Computed values

According to HSE06 hybrid DFT, the (10-10) surface of Cs2CaCdI6 [P-3m1] (21.4 Å film) has a calculated E$_g$^dir of 3.498 eV. At the HSEsol level, a (10-11) film of Na2Li2PbSb2 (about 8 Å thick (on the ordered crystal's own axes), with Ag for the outermost Li) shows a calculated E$_g$^dir of 0.949 eV. At the HSE12s level, monoclinic CaZnAs [#12] shows a calculated E$_g$^dir of 1.182 eV and a directional harmonic mean hole mass ⟨1/m$_h$*⟩⁻¹ of 0.616 m₀. Measurements on bulk LaAlO3 (perovskite, R-3c) find a band gap of 5.6 eV. According to HSE06 hybrid DFT, monoclinic lanthanum aluminate(010) surface [#15] (film thickness 9.8 Å) has a calculated E$_g$^dir of 4.286 eV. According to HISS, the (110) surface of AgP3O8 [C2/m] (4.1 Å film) has a calculated E$_g$^dir of 6.059 eV. In the lab, bulk YZnAsO (P4/nmm) shows a band gap of 1.9 eV (optical). According to r2SCAN meta-GGA, rhombohedral YZnAsO(11-20) surface [#166] (film thickness 7.8 Å) has a calculated E$_g$^dir of 1.528 eV. At the r2SCAN+D3(BJ)-ATM level, an ultrathin sheet of 1T-calcium iodide (1-layer) shows a calculated E$_g$^dir of 4.938 eV. According to HSE06 hybrid DFT, hexagonal MgCuAs [#186] has a calculated E$_g$^dir of 0.426 eV. At the HSE06 hybrid DFT level, monoclinic AuAgBiSe$_3$(010) surface [#11] (film thickness 8.2 Å) shows a calculated E$_g$^dir of 1.428 eV. According to HISS, KInGe2O6 [C2/c] has a calculated E$_g$^dir of 5.546 eV. At the HSE06 hybrid DFT level, an ultrathin sheet of monoclinic Pt$_2$Se$_3$Te [#12] (1-layer) shows a calculated E$_g$^dir of 1.444 eV. According to HSEsol, trigonal SrSbAsO$_6$ [#149] has a calculated E$_g$^dir of 5.188 eV. At the HISS level, orthorhombic Sr$_2$ZnPAs(100) surface [#36] (film thickness 8.4 Å) shows a calculated E$_g$^dir of 1.388 eV. According to N12-SX, monoclinic Sr$_2$ZnNAs(010) surface [#11] (film thickness 8.0 Å) has a calculated E$_g$^dir of 1.552 eV. According to r2SCAN meta-GGA, the (010) surface of Sr2ZrO4 [Pbam] (15.3 Å film) has a calculated E$_g$^dir of 3.510 eV. At the rVV10 level, La2SeF2Cl2 [R-3m] shows a calculated E$_g$^dir of 2.482 eV. At the HSE06 hybrid DFT level, the (11-20) surface of LaSnSbO6 [P312] (8.0 Å film) shows a calculated E$_g$^dir of 3.889 eV. As measured, Cs2SnBr4I2 (alloy, Fm-3m) has a band gap of 1.63 eV (film, from diffuse reflectance spectra). At the r2SCAN meta-GGA level, Cs2SnBr4I2 [I4/mmm] shows a calculated E$_g$^dir of 1.140 eV. At the HSE03+SOC level, orthorhombic CsO$_4$I(001) surface [#62] (film thickness 14.4 Å) shows a calculated E$_g$^dir of 4.612 eV. According to HISS+SOC, monoclinic CsZnInP$_2$ [#12] has a calculated E$_g$^dir of 1.935 eV and a directional harmonic mean hole mass ⟨1/m$_h$*⟩⁻¹ of 0.677 m₀. According to r2SCAN+SOC, monoclinic RbNaZnS$_2$(001) surface [#15] (film thickness 10.6 Å) has a calculated E$_g$^dir of 2.695 eV. At the HSE06 hybrid DFT level, monoclinic Ag$_2$ZnIn$_2$S$_5$(010) surface [#8] (film thickness 7.9 Å) shows a calculated E$_g$^dir of 2.044 eV. According to HSE06 hybrid DFT, the (010) surface of KAuCdS2 [P2/c] (21.4 Å film) has a calculated E$_g$^dir of 3.174 eV. According to HSEsol, the (11-20) surface of SrIn2P2 [R-3m] (8.2 Å film) has a calculated E$_g$^dir of 0.977 eV. According to r2SCAN meta-GGA, a slab model of the (100) surface of Al$_2$BP$_3$ (≈7-Å-thick layer with the outermost P substituted by N, indices in the ordered crystal's lattice basis) has a calculated E$_g$^dir of 1.087 eV. At the HSE06 hybrid DFT level, the (100) surface of Ag2SnS2Se [Cmc21] (12.2 Å film) shows a calculated E$_g$^dir of 1.854 eV. According to HSE06 hybrid DFT, rhombohedral PdRhSe$_3$(10-10) surface [#148] (film thickness 3.7 Å) has a calculated E$_g$^dir of 0.545 eV. At the r2SCAN+rVV10 level, tetragonal Sr$_2$AlBiO$_6$(100) surface [#87] (film thickness 8.3 Å) shows a calculated E$_g$^dir of 0.484 eV. According to HSE06+D3(BJ), an ultrathin sheet of monoclinic TiSn$_2$Pt$_2$Se$_{10}$ [#12] (1-layer) has a calculated E$_g$^dir of 1.198 eV. At the HISS level, a sheet of In2SiS3 [P-1] (3 layers) shows a calculated E$_g$^dir of 2.648 eV and a directional harmonic mean hole mass ⟨1/m$_h$*⟩⁻¹ of 2.024 m₀. At the HSE06 hybrid DFT level, the (11-20) surface of CdAl4As4Se [R3m] (8.1 Å film) shows a calculated E$_g$^dir of 2.193 eV. According to HSE06 hybrid DFT, tetragonal CaAl$_2$Te$_4$(100) surface [#97] (film thickness 16.0 Å) has a calculated E$_g$^dir of 2.391 eV.